First-principles data

Calculations on MnNiV$_{2}$O$_{7}$ (C2) with DFT-PBE (remark: not the ground state) yield a largest spin moment on one atom of 3.774 μB. As measured, CsNiCl3 (P63/mmc) has an ordered moment of 1 μB (hexagonal, for Ni, 1.6 K). Calculations on CsNiCl$_{3}$ (P6$_{3}$/mmc) with DFT (LDA) yield a largest spin moment on one atom of 1.415 μB. With DFT-PBE, we obtain for a nanosheet of LiVI$_{4}$ (remark: not the ground state) a largest spin moment on one atom of 1.896 μB. In experiments on unstrained CsMnI3 (P63/mmc), the ordered moment is 3.7 μB (for Mn, at a low temperature, by neutron scattering). Calculations on CsMnI3 (P63/mmc) (-3.6% biaxial strain in the (0001) plane, other dimensions held) with DFT-PBE yield a largest spin moment on one atom of 4.205 μB, an energy relative to the unstrained cell of 10.47 meV/atom and a mean in-plane stress, positive in tension of -1.181 GPa. Measurements on MgFe2O4 (Fd-3m) find an ordered moment of 2.48 μB (spinel, for Fe, Fe3+ on octahedral B site, 14 mol% Mg on A sites, neutron diffraction). With DFT-HSE06, we obtain for spinel MgFe$_{2}$O$_{4}$ (remark: not the ground state) a largest spin moment on one atom of 4.056 μB. Calculations on Bi$_{2}$FeAlO$_{6}$ (R3) with SCAN yield a largest spin moment on one atom of 4.068 μB. Calculations on Y$_{3}$TiO$_{6}$ (P$\bar{6}$2m) (+2.25% (0001) biaxial strain) with DFT-HSE06 yield a largest spin moment on one atom of 0.726 μB. As measured, CrN (phase not stated) has an ordered moment of 2.36 μB (for Cr, 4.2 K, low-temperature distorted phase, neutron diffraction). With SCAN, we obtain for CrN (I4/mmm) a largest spin moment on one atom of 2.507 μB. With DFT-PBE, we obtain for Ti3NbSe8 (Pm-3m) (at 4.5 GPa) a largest spin moment on one atom of 0.351 μB. With rSCAN, we obtain for CaZnFe4O8 (R3m) a largest spin moment on one atom of 4.020 μB. With DFT-r2SCAN, we obtain for CsBaMnO$_{3}$ (Cmce) a largest spin moment on one atom of 3.630 μB. Calculations on Ba$_{2}$EuWO$_{6}$ (C2/m) with PBE+U yield a largest spin moment on one atom of 6.690 μB. Calculations on FeB$_{5}$Si$_{4}$ (R3m) with DFT-PBE yield a largest spin moment on one atom of 1.470 μB. In experiments on Li2MnS2O8 (P21/c), the ordered moment is 4.59 μB (for Mn, 1.85 K, neutron powder diffraction). With DFT-r2SCAN, we obtain for Li$_{2}$MnS$_{2}$O$_{8}$ (P2$_{1}$/c) a largest spin moment on one atom of 4.600 μB. Calculations on Rb$_{2}$Ni$_{3}$TiF$_{12}$ (R$\bar{3}$m) with PBE+U yield a largest spin moment on one atom of 1.840 μB. Calculations on Ag$_{6}$TiV$_{2}$F$_{18}$ (P1) with DFT-r2SCAN yield a largest spin moment on one atom of 1.000 μB.